Computed values

We ran DFT-PBEsol on the (110) surface of La2AgAs in Cmcm (8.0 Å film) and found that its electron work function is 2.77 eV.

We ran DFT-PBEsol on Au replacing Mg (AuMg) (14-fold site) in Ba-Mg-Al compound BaMg<sub>6</sub>Al<sub>2</sub> in #123 (4.17% Au-doped) and found that its density of states within about 0.4 eV of the Fermi energy is 0.436 states/eV per atom.

We ran DD-RSH-CAM on Sb replacing P (Sb<sub>P</sub>) in O<sub>8</sub>PVY<sub>2</sub> in #119 (substitution level 1/4) and found that its calculated widest gap in the density of states around E<sub>F</sub> is 6.810 eV and its calculated HOMO-LUMO energy gap ΔE<sub>HL</sub> is 6.810 eV.

We ran r2SCAN+D3(BJ) on In replacing Cu (InCu) in chalcopyrite BCuS<sub>2</sub> (substitution level 1/10) and found that its calculated widest gap in the density of states around E<sub>F</sub> is 1.203 eV and its calculated HOMO-LUMO energy gap ΔE<sub>HL</sub> is 0.321 eV. In experiments on BCuS2 (I-42d), the optical gap is 3.61 eV (at an unstated temperature, by diffuse reflectance, on a powder).

When the (010) surface of Ag2CdSiSeTe3 in Cm (8.8 Å film) is calculated with HISS+SOC, the electron affinity χ is 4.13 eV.

When Li substituting for Mn in MnN in I4/mmm (1 in 16) is calculated with PBEsol+DMFT, the largest persistent d-electron local moment in the paramagnet is 3.221 Bohr magnetons and the largest instantaneous d-shell magnetic moment is 3.482 Bohr magnetons.

When Pt replacing Zn (PtZn) in B1 zinc(II) oxide (substitution level 1/27) is calculated with DFT-r2SCAN, the mean distance between the dopant and its 6 nearest neighbours is 2.254 Å and the relative change in volume per atom is 1.518 %.

We ran DFT-HSE06 on a neutral vacancy on the Ge sublattice (VGe) (next to 3 Ge and 1 Si) in Ge<sub>5</sub>Si<sub>8</sub>Sn in #8 (42-atom host supercell) (remark: doubtful: the moment doesn't fit the electron count, so bands are partly filled on this k-mesh) and found that its calculated HOMO-LUMO energy gap ΔE<sub>HL</sub> is 0.000 eV, its net spin magnetization integrated over the cell is 0.750 Bohr magnetons and its maximum local spin moment is 0.250 Bohr magnetons.

We ran DFT-r2SCAN on Sr4AgAu3Bi4 in P-43m and found that its bulk modulus B<sub>0</sub> is 48 GPa.

We ran DFT-r2SCAN on a (10-10) slab of yttrium zinc gallium germanide Y<sub>3</sub>ZnGa<sub>3</sub>Ge<sub>2</sub> in #189 (slab thickness = 18.3 Å) and found that its density of states within about 0.2 eV of the Fermi energy is 0.332 states/eV per atom.

When zircon-type ytterbium vanadate is calculated with PBEsol+U, the density of states within about 0.4 eV of the Fermi energy is 1.318 states/eV per atom, the spin polarisation in the vicinity of the Fermi level is -87.61 % and the maximum local spin moment is 0.850 Bohr magnetons.

We ran DFT-PBEsol on AgCuAl2Se4 in Amm2 and found that its bulk modulus B<sub>0</sub> is 67 GPa.

When La replacing Ba (LaBa) in Ba<sub>2</sub>HO<sub>6</sub>Os in #8 (substitution level 1/10) is calculated with WC (remark: not the ground state), the net spin magnetization integrated over the cell is 5.993 Bohr magnetons and the maximum local spin moment is 0.764 Bohr magnetons.

We ran r2SCAN+D3(BJ) on a neutral Mg interstitial in Mg2AgGeTe4 in I-42m (32-atom cell) and found that its density of states within about 0.4 eV of the Fermi energy is 0.158 states/eV per atom.

When the lithium yttrium lutetium sulfide Li<sub>2</sub>YLuS<sub>4</sub> in #119 is calculated with DFT-r2SCAN, the E<sub>form</sub> is -2.13 eV atom⁻¹.

When L12 MnPt<sub>3</sub> in #221 is calculated with DFT-r2SCAN, the a-axis length is 3.909 Å. In the lab, MnPt3 (Pm-3m) shows a = 3.9 Å (diffraction).